Simulation summary

LaLuSc₂Se₆ (P3m1) (under uniaxial strain of -4.5% in the [11̄00] direction) was studied in DFT (PBEsol), where its lattice parameter a equals 4.325 Å, its unit cell dimension c equals 14.70 Å, its volumetric mass density equals 5.837 g/cm^3, its average nearest-neighbor distance equals 2.706 Å, its shortest bond length from La to its first coordination sphere equals 2.852 Å and its largest La–ligand distance in the first coordination shell equals 3.335 Å.
Co₁₃Fe₃ (Amm2) was studied in DFT (r2SCAN), where its magnetic moment per atom equals 1.9 μ_B/atom.
Within DFT (r2SCAN), dimanganese boride (I4/mcm) (under biaxial strain of +1.5% in the (001) plane) is found to have a mean density of states in a window of roughly ±0.2 eV centred on E_F of 0.768 states/eV per atom, an energy relative to the unstrained structure of 7.205 meV per atom and a mean in-plane stress (negative in compression) of 9.237 GPa.
Within MACE-MPA-0 (machine-learned potential), HfZrCo₄ (P3̄m1) is found to have a cell volume per atom of 14 Å³/atom.
Mg₂SiS₄ (P3̄m1) was studied in SCAN, where its computed energy gap equals 2.8 eV.
Within DFT (r2SCAN), In5AlN4Sb2 (Pmm2) is found to have a volumetric mass density of 6.367 g/cm^3, an average nearest-neighbor distance of 2.226 Å, a lattice parameter a of 3.400 Å, a unit-cell edge length b of 12.31 Å, a unit cell dimension c of 5.610 Å and an average nearest-neighbor distance at the 4-coordinate N site of 2.176 Å.
Within PBEsol+SOC, PtPd15 (P-6m2) is found to have a mean density of states in a window of roughly ±0.4 eV centred on E_F of 1.866 states/eV per atom.
YbCo₂Ga₂ (I4/mmm) (ε_biax = -3% in the (001) plane, all other strains zero) was studied in mBEEF, where its mean density of states in a window of roughly ±0.2 eV centred on E_F equals 0.547 states/eV per atom, its energy relative to the unstrained structure equals 24.42 meV per atom and its mean in-plane stress (negative in compression) equals -6.325 GPa.
Cu₂CoCl₄ (I4̄2m) was studied in r2SCAN+rVV10 (remark: doubtful: it includes the strain energy of another functional's geometry), where its enthalpy of formation equals -0.8 eV/atom.
Within SevenNet-l3i5 (machine-learned potential), WIn₂OF₅ (I4mm) (P = 3 GPa) is found to have a cell volume per atom of 18 Å³/atom.
CuHg₂GaS₄ (Fmm2) was studied in DFT (LDA) (remark: doubtful: it includes the strain energy of another functional's geometry), where its energy relative to the I4̄ ordering equals 16.20 meV per atom.
Within DFT (PBEsol), BaSb₄ (P2₁/c) (in the unit cell of CaSb₄) is found to have an average nearest-neighbor distance of 2.893 Å and an average nearest-neighbor distance at the 6-coordinate Ba site of 3.335 Å.
Mg₂Mn₄Se₄TeS (Cm) was studied in DFT (PBEsol), where its average nearest-neighbor distance at the 4-coordinate Mn site equals 2.531 Å.
Within WC, hafnium digermanide (I4/mmm) (remark: doubtful: it includes the strain energy of another functional's geometry) is found to have an enthalpy of formation of -0.3 eV/atom.
Within PET-OMat-S (machine-learned potential), Nb₃VCr₂Co₂ (Cmcm) is found to have a cell volume per atom of 14 Å³/atom.
zircon-type ZrSiO₄ (under biaxial strain of -1% in the (110) plane) was studied in DFT (PBEsol), where its cell volume per atom equals 11 Å³/atom. Experiment gives unstrained ZrSiO4 (I41/amd) a volume of 10.97 Å³/atom (diffraction).
AgCu2AsSe4 (I-42m) was studied in hybrid DFT (HSE06), where its lowest optical phonon frequency at Γ (imaginary shown as negative) equals 27.19 cm^-1.
rock-salt ZnO (Fm-3m) (-0.5% uniaxial strain along [111]) was studied in rigid-ion Morse (force field), where its cell volume per atom equals 9 Å³/atom. Experimentally, unstrained ZnO (P63mc) has a volume of 11.90 Å³/atom (293 K, diffraction).
Within MS2, PbSrBiSbO₆ (F4̄3m) is found to have an electron effective mass of 0.33 mₑ.
Ir₂CdGa (Fm3̄m) was studied in DFT (r2SCAN), where its bulk elastic modulus equals 216 GPa.
Within DFT (r2SCAN), Pb₂Mg₅S₄Se₃ (R3m) is found to have a computed energy gap of 1.0 eV.
Within DFT (LDA), AlGaN₂ (R3̄m) is found to have an enthalpy of formation of -1.2 eV/atom.
Within DFT (r2SCAN), Sc₄Sb₂PTe (P4/mmm) is found to have a cell volume per atom of 24 Å³/atom.
Rb₂CaBr₄ (I4/mmm) was studied in hybrid DFT (HSE06), where its lattice parameter a equals 5.674 Å, its unit cell dimension c equals 17.41 Å, its volumetric mass density equals 3.144 g/cm^3 and its average nearest-neighbor distance equals 3.002 Å.
Pb₂AlNbO₆ (Fm3̄m) (+2.4% [110] uniaxial strain, lateral dimensions fixed) was studied in hybrid DFT (HSE06), where its computed energy gap equals 3.6 eV.
Within PET-OMAD-S (machine-learned potential), AgGa₃AsPSe₂ (P1) is found to have a G_Hill of 27.89 GPa, a Hill-averaged Young's modulus of 72.91 GPa, a highest Γ-point phonon frequency of the simulation cell of 361.5 cm^-1, an energy relative to the Pmm2 ordering of -1.280 meV per atom, a Poisson's ratio (Hill) of 0.307 and a polycrystalline P-wave velocity of 4.354 km s⁻¹.
Nb₂Ge₃ (C2/m) was studied in N12, where its computed energy gap equals 0.0 eV.
Within rev-vdW-DF2, YPo (P63/mmc) is found to have a cell volume per atom of 32 Å³/atom. In the lab, YPo (Fm-3m) shows a volume of 30.53 Å³/atom (diffraction).
Within DFT (PBEsol), Mg₂AuInS₄ (Amm2) is found to have an energy relative to the I4̄2m ordering of 47.47 meV per atom.
Y₃Sc₃Al₂N₈ (R3m) (+1.5% [11̄00] uniaxial strain, lateral dimensions fixed) was studied in HISS, where its computed energy gap equals 1.6 eV.
Within DFT (PBEsol), KAlBiH (P3m1) is found to have a m_h* (harmonic average over directions) of 0.113 mₑ, a G_Hill of 15.42 GPa, a Hill-averaged Young's modulus of 38.06 GPa, an elastic modulus C11 of 66.11 GPa and an elastic modulus C12 of 21.08 GPa.
Within hybrid DFT (HSE06), Sr₂CoAuIn₄ (Amm2) is found to have a cell volume per atom of 25 Å³/atom.